DFT results

Experiment gives ZrC (Fm-3m) a formation enthalpy of -196.65 kJ/mol, or -1.0191 eV/atom (298 K). According to r2SCAN meta-GGA, hexagonal ZrC in P6/mmm, #191 has a heat of formation of -0.25 eV per atom.
According to r2SCAN meta-GGA, EuGe2-type BaSi$_{2}$ (-0.8% uniaxial strain along [11-20]) has a mean transverse strain ε$_{trans}$ of 0.225 %.
At the r2SCAN meta-GGA level, cubic Yb$_{6}$LuScO$_{2}$ in Fm-3m, #225 (remark: doubtful) shows a density of states within about 0.2 eV of the Fermi energy of 1.026 states/eV per atom.
As measured, BaSe3 (P-421m) has a thermal conductivity of 1.07 W/(m K) (polycrystal, 295 K, total thermal conductivity of a semiconductor). According to r2SCAN meta-GGA, tetragonal BaSe$_{3}$ in P-42$_{1}$m, #113 has a lowest zone-center optical phonon frequency (negative if imaginary) of 57.73 cm⁻¹, an isotropic average of the lattice thermal conductivity tensor at 300 K of 1.031 W m⁻¹ K⁻¹, a κ$_{lat}$ ⊥ c at 300 K of 1.066 W m⁻¹ K⁻¹, a lattice thermal conductivity κ$_{L}$ along c at 300 K of 0.963 W m⁻¹ K⁻¹ and an average lattice thermal conductivity of the isotopically pure crystal at 300 K of 1.036 W m⁻¹ K⁻¹.
According to HSE06+D3(BJ), ordered ReS1.2Se0.8 in Cm, #8 has a density of states within about 0.4 eV of the Fermi energy of 0.220 states/eV per atom.
According to DFT (PBEsol), trigonal K$_{3}$YNb$_{2}$O$_{8}$ in P-3m1, #164 has a harmonic mean of the directional hole effective masses of 3.115 m₀, a G$_{VRH}$ of 21.78 GPa, an E$_{Hill}$ of 55.78 GPa, a C$_{11}$ of 90.81 GPa and a C$_{12}$ of 27.87 GPa.
According to GFN1-xTB (tight binding), cubic Rh$_{7}$Sn in Fm-3m, #225 has a bulk modulus of 213 GPa.
At the DFT (PBEsol) level, CuInW2O8 in C2/c shows a computed E$_{gap}$ of 0.70 eV.
According to PBEsol+DMFT, tetragonal CaHfTiPt$_{2}$ in I-4m2, #119 has a largest local d moment surviving at long times in the paramagnet of 0.148 Bohr magnetons, a max. d-shell μ$_{inst}$ of 1.637 Bohr magnetons and a quasiparticle mass enhancement of 1.085.
According to PET-OMAD-S (machine-learned potential), rhombohedral NbMoCN in R3m, #160 (at 2.5 GPa) has a cell volume per atom of 10.4 Å³/atom.
According to HISS, hexagonal Zr$_{2}$ZnAgIn$_{2}$ in P-6m2, #187 has a computed E$_{gap}$ of 0.00 eV.
According to DFT (PBEsol), orthorhombic PdPtSi$_{2}$ in Pmn2$_{1}$, #31 has a lowest zone-center optical phonon frequency (negative if imaginary) of 60.38 cm⁻¹, a λ of 0.327 and an electronic mean free path at T = 300 K of 9.578 nm.